DFT results

crystal; space group; system; theory; remark; result; lab value
Cs2HgTe; Fm-3m; -; r2SCAN; without LO-TO splitting; highest-frequency Γ mode without LO–TO splitting 71 1/cm; -
Br4FLi5; R-3m, #166; -; AM05; -; volume per atom 17.9 Å³ per atom; -
IrNiSr; Imma, #74; -; LDA; -; calculated E_gap 0.00 eV; -
Al4MgPd5; P4/mmm, #123; -; PBEsol; -; formation energy -0.88 eV atom⁻¹; -
In3BN2P2; P3m1; -; PBEsol; -; formation energy 0.04 eV atom⁻¹; -
ordered Cs0.5K0.5NaTe; P4mm, #99; -; r2SCAN; -; calculated Eg^dir 2.517 eV; -
MgNb2O6; P2_1/c, #14; -; PBEsol; without LO-TO splitting; highest-frequency Γ mode without LO–TO splitting 847 1/cm; MgNb2O6 (Pbcn): highest zone-centre phonon = 906.8 cm⁻¹ (powder, doped, Raman)
ordered Sc0.5In0.25Ga0.25N; Cm, #8; -; r2SCAN; -; volume per atom 11.3 Å³ per atom; -
IrPt; Pm-3m, #221; -; MACE-MPA-0 (machine-learned potential); -; formation energy 0.39 eV atom⁻¹; -
GaPt2Sc; P6_3/mmc, #194; -; mBEEF; -; density of states within about 0.2 eV of the Fermi energy 0.551 states/eV per atom; -
LiYCl4; C2/m; -; HSE06+D3; -; softest optical mode frequency at q = 0 (negative if unstable) 69.96 1/cm; -
CdGeN2; I-42d, #122; -; LDA; -; volume per atom 12.8 Å³ per atom; -
MoSiTi; Ima2, #46; -; r²SCAN+D3(BJ)+SOC; -; volume per atom 14.6 Å³ per atom; -
Be3MgS2Se2; R3m, #160; -; WC; doubtful: it includes the strain energy of another functional's geometry; formation energy -0.97 eV atom⁻¹; -
Ce3FeN; Pm-3m, #221; -; PBEsol; "not the ground state; without LO-TO splitting"; highest-frequency Γ mode without LO–TO splitting 425 1/cm; -
CaZn2SO6; R-3; -; PBEsol; doubtful; reciprocal of the direction-averaged inverse hole effective mass 3.183 m0; -
CuNi5; P4/mmm, #123; -; MACE-MPA-0 (machine-learned potential); -; softest optical mode frequency at q = 0 (negative if unstable) 105.3 1/cm; -
ordered Ta0.5Nb0.5W; Pm, #6; keeping the TaW2Mo lattice; MS-B86bl; -; "density of states within about 0.2 eV of the Fermi energy 0.662 states/eV per atom; avg. Fermi velocity vF 6.194 10⁵ m/s"; -
BeCu2SnTe4; I-4, #82; -2.4% [100] uniaxial strain; PBEsol; -; softest optical mode frequency at q = 0 (negative if unstable) 54.83 1/cm; -
GeNaO4Sc; I-4, #82; -; SevenNet-l3i5 (machine-learned potential); -; volume per atom 16.8 Å³ per atom; -
Cu2LaLuO4; P-3m1, #164; -; PBEsol; -; "modulus of rigidity (Hill average) 27.77 GPa; aggregate Young's modulus Y (VRH) 77.31 GPa; elastic stiffness c11 167.1 GPa; elastic stiffness c12 73.10 GPa; elastic stiffness c13 93.39 GPa"; -
tungstenite (S2W); P6_3/mmc, #194; +3% [11-20] uniaxial strain; GFN1-xTB (tight binding); doubtful: it relaxed to a cell whose proportions differ from the given one's by over 8%; "total energy per atom referenced to zero strain 8.532 meV per atom; stress along the uniaxial loading direction (positive for tension) 5.141 GPa"; -
L12 Ni3Ti; -; -; PBEsol; -; "density of states within about 0.2 eV of the Fermi energy 0.494 states/eV per atom; avg. Fermi velocity vF 1.902 10⁵ m/s"; -
BMg3N3; P4/mmm, #123; -2.4% [110] uniaxial strain; HSE06; -; calculated Eg^dir 1.447 eV; -